In the lab, BeAl2O4 (Pnma) shows a formation enthalpy of -2280 kJ/mol (298 K). With r²SCAN, we obtain for BeAl2O4 (space group Pnma) a ΔHf of -3.24 eV/atom. Calculations on Ce3Pa17 (space group P4/mmm, #123) with r²SCAN yield a magnetic moment of 0.00 μB per atom. Calculations on Na2SrCl4 (space group Pbam, #55) with r2SCAN+rVV10 yield a ΔHf of -2.41 eV/atom. With r²SCAN, we obtain for the (001) surface of Pt3Zn (space group P2/m) a work function of 5.56 eV. As measured, CaRh3B2 (P6/mmm) has a volume of 12.98 Å³/atom (diffraction). With r²SCAN, we obtain for CaRh3B2 (space group P6/mmm, #191) a mean atomic volume of 13.0 Å^3/atom. Calculations on Mo5AlSi9H (space group C2, #5) (NM calculation) with r²SCAN yield a mean atomic volume of 12.8 Å^3/atom. Calculations on SmNi2Sn2 (space group P4/nmm, #129) with r²SCAN yield a mean atomic volume of 19.5 Å^3/atom. In experiments on ZrNCl (R-3m), the volume is 17.29 Å³/atom (diffraction). With r2SCAN+D4, we obtain for α-zirconium nitride chloride (space group Pmmn, #59) a mean atomic volume of 20.0 Å^3/atom. Calculations on Ag3Hg3Sn4O12 (space group P-62m, #189) with r²SCAN yield a magnetic moment of 0.00 μB per atom. Calculations on the (221) surface of Th4B (space group Pm-3m) with r2SCAN+rVV10 yield a γ_surf of 1.42 J/m2. Calculations on CrFeP2 (space group P6_3/mmc, #194) with r²SCAN yield a ΔHf of -0.36 eV/atom. With GGA-PBE, we obtain for L12 NiPt3 (space group Pm-3m, #221) a magnetic moment of 0.00 μB per atom.